Within DFT-r2SCAN, a (11-20)-oriented surface of PtNiF2 (space group R-3m, no. 166) (film thickness 4.2 Å) is found to have a work function of 4.51 eV.
The (100) surface of SrRu2GeAs (space group I4mm) (4.2 Å film) was studied in DFT-PBEsol, where its work function equals 3.99 eV.
Within vdW-DF-cx, a (001) film of CaPdIn2 (about 8 Å thick) is found to have a work function of 3.92 eV.
Within WC, a (010)-oriented surface of MgIn2 (space group Cm, no. 8) (film thickness 8.4 Å) is found to have a work function of 3.38 eV.
A (110)-oriented surface of Pd2Cu (space group I4/mmm, no. 139) (film thickness 9.6 Å) was studied in HISS, where its work function equals 5.04 eV.
A (11-20)-oriented surface of Sc4Pd2AuIn (space group R-3m, no. 166) (film thickness 7.1 Å) was studied in DFT-HSE06, where its work function equals 3.69 eV.
The (010) surface of WGeAs (space group C2/m) (9.8 Å film) was studied in DFT-PBEsol, where its work function equals 4.84 eV.
Within AM05, a (100)-oriented surface of PtZn3 (space group I4/mmm, no. 139) (film thickness 5.7 Å) is found to have a work function of 3.68 eV.
The (100) surface of YNiP2 (space group I-4m2) (5.7 Å film) was studied in OFR2, where its work function equals 3.81 eV.
The (001) surface of Zr2Zn3 (space group Cmcm) (8.4 Å film) was studied in vdW-DF3-opt2, where its work function equals 4.34 eV.
Measurements on TiTe2 (1T-CdI2 type, P-3m1) find a work function of 5.5 eV ((001) face, very-low-energy electron diffraction). A 2D sheet of 1T-titanium ditelluride (1 ML) was studied in r2SCAN+rVV10, where its work function equals 4.95 eV.
Within DFT-r2SCAN, a (311)-oriented surface of L12 AuCu3 (film thickness 6.7 Å) is found to have a work function of 4.54 eV.
Within r2SCAN+D3(BJ), a (110)-oriented surface of ScZrRuAg (space group P4mm, no. 99) (film thickness 9.0 Å) is found to have a work function of 3.93 eV.
Within rev-vdW-DF2, a (0001)-oriented surface of PdCu3Ga3 (space group P63/m, no. 176) (film thickness 10.4 Å) is found to have a work function of 4.82 eV.
Within DFT-PBEsol, a (100)-oriented surface of Zr4IrGa (space group I422, no. 97) (film thickness 9.9 Å) is found to have a work function of 3.43 eV.
A (101)-oriented surface of Pd4Bi3 (space group I4/mmm, no. 139) (film thickness 7.0 Å) was studied in DFT-r2SCAN, where its work function equals 4.39 eV.